First-principles data

[r2SCAN+U] Ba4Cu2O7 (C2/m): formation enthalpy = -2.03 eV/atom
[r²SCAN] WCo7 (P-6m2): formation enthalpy = 0.16 eV/atom
[r²SCAN] Ruddlesden-Popper Sr3Hf2O7 (Cmc2_1): formation enthalpy = -3.56 eV/atom
[r2SCAN+rVV10] Ag2AsSe3 (P2_1/c): formation enthalpy = -0.06 eV/atom
[r²SCAN] FeB-type YCu: formation enthalpy = -0.24 eV/atom [measured: YCu (Pm-3m): formation enthalpy = -39 kJ/mol]
[r2SCAN+rVV10] Hg3SbI3 (Pm): formation enthalpy = -0.23 eV/atom
[r²SCAN] W3CrB4 (Amm2): formation enthalpy = -0.39 eV/atom
[r²SCAN] Pa3Ru9B2 (P-3m1): formation enthalpy = -0.61 eV/atom
[r2SCAN+rVV10] Mg4MnS5 (I-4): formation enthalpy = -1.52 eV/atom
[r²SCAN] Ni3Ge2 (Pnma): formation enthalpy = -0.27 eV/atom
[r²SCAN] LiTi2N (P63/mmc): formation enthalpy = -0.88 eV/atom
[r²SCAN] Tl6WO12 (R-3): formation enthalpy = -1.11 eV/atom
[r²SCAN] CuPdF4 (P2_1/c): formation enthalpy = -1.56 eV/atom
[r²SCAN] HP3-silicon disulfide: formation enthalpy = -0.74 eV/atom [measured: SiS2 (Ibam): formation enthalpy = -250 kJ/mol (298 K, thermochemical tables)]
[r²SCAN] HfZrO4 (HZO) (P-1): formation enthalpy = -3.80 eV/atom
[r²SCAN] CrB-type calcium monosilicide (Cmcm): formation enthalpy = -0.61 eV/atom [measured: formation enthalpy = -99.21 kJ/mol (powder, 298 K, Knudsen effusion mass spectrometry and microbalance)]
[r²SCAN] SrRhSn3 (I4mm): formation enthalpy = -0.59 eV/atom
[r2SCAN+rVV10] Ba2Sn3S8 (C2/m): formation enthalpy = -1.10 eV/atom
[r²SCAN] ZnGa10O16 (R3m): formation enthalpy = -2.04 eV/atom
[r2SCAN+rVV10] Sr2Pd3Bi5 (Ibam): formation enthalpy = -0.53 eV/atom
[r²SCAN] NbW2B4 (Immm): formation enthalpy = -0.53 eV/atom
[r2SCAN+rVV10] Sc3Ir2 (I4/mmm): formation enthalpy = -0.88 eV/atom
[r²SCAN] Cs2CeO3 (Cmc2_1): formation enthalpy = -2.52 eV/atom
[r²SCAN] TiCuGeAs (P4/nmm): formation enthalpy = -0.46 eV/atom
[r2SCAN+U] Ni2IO6 (C2): formation enthalpy = -0.72 eV/atom
[r²SCAN] NaNO2 (sodium nitrite) (Imm2): formation enthalpy = -0.93 eV/atom [measured: formation enthalpy = -359 kJ/mol (rhombic, 298 K)]
[r²SCAN] beta-Mn-type Mo3Al2C: formation enthalpy = -0.21 eV/atom
[r²SCAN] Pb2ZrTiO6 (PZT 50/50) (Fm-3m): formation enthalpy = -2.59 eV/atom
[r²SCAN] Hf2Te (C2/m): formation enthalpy = -0.56 eV/atom
[r2SCAN+rVV10] SrLa3Te4 (Cmmm): formation enthalpy = -1.86 eV/atom
[r²SCAN] Cd2ZnS3 (Imm2): formation enthalpy = -0.85 eV/atom
[r²SCAN] Ba3CuZn3 (Imm2): formation enthalpy = -0.13 eV/atom